Hf2FeIr2CuGa2 (space group P-4m2, tetragonal), neutral Fe vacancy defect (Vac_Fe), 32-atom cell, from the pure elements / r²SCAN / defect formation energy: -0.48 eV
Pb3SnS3Se (space group R3m, rhombohedral), neutral S-on-Se antisite defect (S_Se), 32-atom cell, from the pure elements / MACE-MPA-0 (machine-learned potential) / defect formation energy: 0.05 eV
Ta5VCo10 (space group Immm) / PBEsol / average bond length from Ta to its 12 closest atoms: 2.635 Å
BaAg3In, (100) slab, about 8 Å thick, with Zn for the outermost Ag / HSE06 / calculated VBM–CBM gap: 0.00 eV
Zr3Pt4 (space group R-3, rhombohedral) / HSE03 / DOS near EF (about ±0.4 eV): 0.489 states/eV per atom
La2OSe2 (space group Cmc21), (100) surface, 4.2 Å film / r2SCAN+rVV10 / electron affinity χ: 3.01 eV
L12 Ni3Fe / EAM (force field) / mean atomic volume: 11.1 Å3/atom [expt.: volume 11.14 Å³/atom (diffraction)]
Hf2Ta4C5 (space group C2/m, monoclinic), Si substituting for C (Si_C) (next to 6 Hf), 1 in 15 / HISS / DOS near EF (about ±0.4 eV): 0.230 states/eV per atom
ScHfIr2(100) slab (space group I4/mmm, tetragonal), 4.4 Å film / r2SCAN+D3(BJ) / DOS near EF (about ±0.2 eV): 0.623 states/eV per atom
CaMg2Cu4 (space group I4/mmm), neutral Ca-on-Mg antisite, 28-atom cell, from the pure elements / r²SCAN / defect formation energy: 0.75 eV
Ru6Al5P(001) slab (space group Immm, orthorhombic), 18.8 Å film / r²SCAN / DOS near EF (about ±0.2 eV): 0.700 states/eV per atom
Ag2MnF6 (space group C2/m, monoclinic), Hg substituting for Ag (Hg_Ag), 1 in 6 / HSE06 / calculated HOMO-LUMO gap: 2.376 eV / net spin magnetic moment per cell: 10 μ_B / maximum local spin moment: 3.440 μ_B
MnZnGa2 (space group P4/mmm, tetragonal), Al substituting for Zn (Al_Zn), 1 in 8 / PBEsol (remark: doubtful) / energy of substitution: -0.01 eV
NbNiSi(100) slab (space group P4/nmm, tetragonal), 3.5 Å film / r²SCAN / DOS near EF (about ±0.2 eV): 0.752 states/eV per atom
IrGeP (space group Pmn21), neutral Ge-on-P antisite, 24-atom cell, from the pure elements / PBEsol / defect formation energy: 1.11 eV
Li2PbGeSe4(100) slab (space group I-42m, tetragonal), 6.8 Å film / optB86b-vdW / E_vac − E_VBM: 6.15 eV
Pt (space group I4/mmm), Lu substituting for Pt, 1 in 36 / r²SCAN / unit-cell parameter a: 2.790 Å / unit cell dimension c: 3.970 Å / mean distance between the dopant and its 12 nearest neighbours: 2.807 Å / lattice volume change on a per-atom basis: 1.002 %
MgY2S3 (space group I4/mmm, tetragonal) / HSE06 / calculated VBM–CBM gap: 0.00 eV
SrHfPt(100) slab (space group P4/nmm, tetragonal), 11.7 Å film / rev-vdW-DF2 / DOS near EF (about ±0.2 eV): 1.231 states/eV per atom
MoCr4 (space group I4/m), (100) surface, 16.1 Å film / HSE06 / E_vac − EF: 4.37 eV
CuAgHgSnS2Se2 (space group P1) / r²SCAN / E_f: -0.31 eV/atom
AgCd2GaSe4 (space group I-42m), Sb substituting for Se, 1 in 16 / CAM-B3LYP / calculated widest DOS gap near the Fermi level EF: 2.922 eV / calculated HOMO-LUMO gap: 2.922 eV / net spin magnetic moment per cell: 1 μ_B / maximum local spin moment: 0.292 μ_B [expt.: undoped AgCd2GaSe4 (phase not stated): band gap 1.74 eV (77 K, approximate value)]
CuIn6Sb2 (space group P-62m, hexagonal) / LDA / calculated VBM–CBM gap: 0.00 eV
Pt4S5Te3 (space group Pm, monoclinic) / r2SCAN+D3(BJ) / E_f: -0.44 eV/atom
Hf3Zr2S2Se8 (space group Cm, monoclinic), two-dimensional crystal, 2 layers / HSE06+D3(BJ) / calculated VBM–CBM gap: 1.27 eV
Ti2GeO6 (space group C222, orthorhombic) / PBEsol (remark: doubtful: the cell and its end members may not have kept one structure) / alloy formation enthalpy from the P6222 parent compounds TiO2 and GeO2: -19.22 meV/atom
Pb3SnO6 (space group R-3, rhombohedral), Bi substituting for Sn (Bi_Sn), 1 in 4 / HSE06 / calculated widest DOS gap near the Fermi level EF: 0.987 eV / calculated HOMO-LUMO gap: 0.000 eV
MnRe3Au4Ga8 (space group Fmm2, orthorhombic) / r²SCAN (remark: doubtful: it includes the strain energy of another functional's geometry) / E_f: -0.01 eV/atom
Ti3V2C5(010) slab (space group C2/m, monoclinic), 8.4 Å film / PBEsol / E_vac − EF: 4.25 eV
MgZr(001) slab (space group P4/nmm, tetragonal), 9.5 Å film / vdW-DF3-opt1 / DOS near EF (about ±0.2 eV): 1.420 states/eV per atom
A15 Nb3Ir, As substituting for Ir (As_Ir), 1 in 8 / r²SCAN / energy of substitution: 0.58 eV
wurtzite ZnO, Te substituting for Zn (Te_Zn), 1 in 18 / PET-OMat-S (machine-learned potential) / energy of substitution: 3.94 eV